{"compound": "In2AsSb", "space_group": "P-4m2", "system": "at 4.5 GPa", "method": "SevenNet-l3i5 (machine-learned potential)", "remark": "without LO-TO splitting", "highest zone-center phonon [cm-1]": 204}
{"compound": "FeCrO4", "system": "2D slab, uniaxial ΔL/L0 = -3% along the in-plane direction orthogonal to a shortest lattice vector", "method": "DFT-PBE", "density of states within about 0.2 eV of the Fermi level [states/eV per atom]": 0.916, "spin polarisation near the Fermi level [%]": -10.68, "largest spin moment on one atom [μB]": 2.068, "energy relative to the unstrained cell [meV/atom]": 5.616, "uniaxial stress, positive in tension [N/m]": -3.082}
{"compound": "hcp Cu", "space_group": "P63/mmc, no. 194", "system": "+0.8% biaxial strain parallel to (0001)", "method": "SevenNet-0 (machine-learned potential)", "energy relative to the unstrained cell [meV/atom]": 0.948, "mean in-plane stress, positive in tension [GPa]": 1.596}
{"compound": "Ba2NbTiO6", "space_group": "P4/mmm", "method": "DFT-PBEsol", "remark": "without LO-TO splitting", "highest zone-center phonon [cm-1]": 593}
{"compound": "rock salt SnTe", "space_group": "Fm-3m, no. 225", "expt.": "band gap = 0.18 eV (rock salt)", "method": "DFT-HSE06", "calculated smallest direct gap [eV]": 0.258}
{"compound": "AuCuSn2", "space_group": "P-3m1, no. 164", "system": "under uniaxial strain of -2.4% in the [0001] direction", "method": "DFT-PBEsol", "lowest optical phonon at the zone centre (negative if imaginary) [cm⁻¹]": 80.31}
{"compound": "LaLuO3", "space_group": "P3m1, no. 156", "system": "P = 16 GPa", "method": "DFT-PBE", "change in volume [%]": -10.09}
{"compound": "ordered AlP0.5As0.5", "space_group": "R3m, no. 160", "system": "+0.75% biaxial strain parallel to (0001)", "method": "GFN1-xTB (tight binding)", "energy relative to the unstrained cell [meV/atom]": 1.077, "mean in-plane stress, positive in tension [GPa]": 1.054}
{"compound": "ZrTi2O6", "space_group": "C2, no. 5", "system": "+1.5% biaxial strain parallel to (100)", "method": "DFT-PBEsol", "electron effective mass [m_e]": 1.16}
{"compound": "W2MoS6", "system": "2D slab", "method": "DFT-PBEsol", "hole mass (harmonic mean over directions) [m_e]": 0.457}
{"compound": "LiHgSn", "space_group": "P63/mmc", "method": "DFT-PBE", "lattice constant a [Å]": 4.979, "lattice constant c [Å]": 6.538, "density [g/cm³]": 7.720, "mean distance to the nearest neighbour [Å]": 3.006}
{"compound": "MnFe6Pt", "space_group": "Cmmm", "system": "at 3 GPa", "method": "PW91", "density of states within about 0.2 eV of the Fermi level [states/eV per atom]": 0.895, "spin polarisation near the Fermi level [%]": 15.91, "largest spin moment on one atom [μB]": 2.584}
{"compound": "GeSi2", "space_group": "I-4m2", "method": "HSE06@PBE", "calculated band gap [eV]": 1.10}
{"compound": "La2PtGeO6", "space_group": "R-3, no. 148", "method": "DFT-PBEsol", "density of states within about 0.2 eV of the Fermi level [states/eV per atom]": 0.448}
{"compound": "Na4PbO3", "space_group": "Cc", "method": "DFT-r2SCAN", "electron effective mass [m_e]": 1.54}
{"compound": "MnCoNiPb", "space_group": "F-43m", "system": "on the lattice of MnCoNiSn", "method": "DFT-PBEsol", "density of states within about 0.2 eV of the Fermi level [states/eV per atom]": 0.895, "mean Fermi velocity [10⁵ m/s]": 3.151, "spin polarisation near the Fermi level [%]": -44.94, "largest spin moment on one atom [μB]": 3.370}
{"compound": "BaSrTi2O6", "space_group": "Pm", "method": "DFT-PBE", "lattice constant a [Å]": 4.034, "lattice constant b [Å]": 3.962, "lattice constant c [Å]": 8.058, "density [g/cm³]": 5.372, "mean distance to the nearest neighbour [Å]": 2.063, "β of the conventional cell [°]": 90.35}
{"compound": "Pb2LaTaO6", "space_group": "C2/m, no. 12", "method": "DFT-HSE06", "calculated smallest direct gap [eV]": 3.151}
{"compound": "NiAg11Sn3Sb", "space_group": "Pm, no. 6", "system": "-3% biaxial strain parallel to (100)", "method": "MACE-MPA-0 (machine-learned potential)", "energy relative to the unstrained cell [meV/atom]": 7.954, "mean in-plane stress, positive in tension [GPa]": -2.308}
{"compound": "In3Na5O4", "space_group": "Pmm2, no. 25", "system": "under uniaxial strain of +0.5% in the [010] direction", "method": "DFT-PBE", "energy relative to the unstrained cell [meV/atom]": 0.022, "uniaxial stress, positive in tension [GPa]": 0.162}
{"compound": "Sc4S3Se3", "system": "sheet", "method": "DFT-PBE", "calculated band gap [eV]": 1.49}
{"compound": "InCuNiSn", "space_group": "Pmn21, no. 31", "method": "rev-vdW-DF2", "volume [Å³/atom]": 17.5}
{"compound": "LiPb", "space_group": "P-6m2, no. 187", "expt.": "LiPb (R-3m): volume = 22.21 Å³/atom (diffraction)", "method": "PBE+D3(BJ)+SOC", "volume [Å³/atom]": 22.6}
{"compound": "Ga2SiO5", "space_group": "Pnnm, no. 58", "system": "(010) plane strained biaxially by +1%, remaining dimensions unchanged", "method": "HSE06@PBE", "calculated smallest direct gap [eV]": 4.806}
{"compound": "GeZrO3", "space_group": "Pnma, no. 62", "method": "MACE-MPA-0 (machine-learned potential)", "shear modulus (Hill average) [GPa]": 47.50, "Young's modulus (Hill average) [GPa]": 127.2, "Poisson's ratio (Hill average)": 0.339, "longitudinal speed of sound in a polycrystal [km/s]": 5.989, "transverse speed of sound in a polycrystal [km/s]": 2.956, "elastic Debye temperature [K]": 420.8}
{"compound": "Au3Bi2", "space_group": "P-3m1, no. 164", "method": "DFT-PBE", "formation energy [eV/atom]": 0.02}
{"compound": "HfVO4", "space_group": "I-4m2, no. 119", "system": "-2% biaxial strain parallel to (001)", "method": "DFT-PBE", "volume [Å³/atom]": 12.4}
{"compound": "MgY4Co", "space_group": "F-43m, no. 216", "method": "DFT-PBE", "magnetic moment [μB/atom]": 0.00}
{"compound": "TaO2F", "space_group": "P4/mmm, no. 123", "expt.": "TaO2F (perovskite-type with empty A site, Pm-3m): band gap = 4.1 eV (powder, diffuse reflectance)", "method": "DFT-PBE", "calculated band gap [eV]": 1.52}
{"compound": "c-Si", "expt.": "Vickers hardness = 12 GPa, longitudinal speed of sound = 8.95 km/s (298 K, isotropic average from elastic moduli), transverse speed of sound = 5.3 km/s (cubic), Debye temperature = 625 K (diamond type)", "method": "GFN1-xTB (tight binding)", "Vickers hardness (empirical estimate) [GPa]": 7.068, "longitudinal speed of sound in a polycrystal [km/s]": 8.307, "transverse speed of sound in a polycrystal [km/s]": 4.697, "elastic Debye temperature [K]": 555.2}
{"compound": "Nb3TiS8", "space_group": "C2/m", "method": "SevenNet-l3i5 (machine-learned potential)", "volume [Å³/atom]": 20.5}
{"compound": "FeBr2", "system": "2D slab, in-plane strain: +4%, biaxial", "method": "DFT-PBE", "magnetic moment [μB/atom]": 1.33}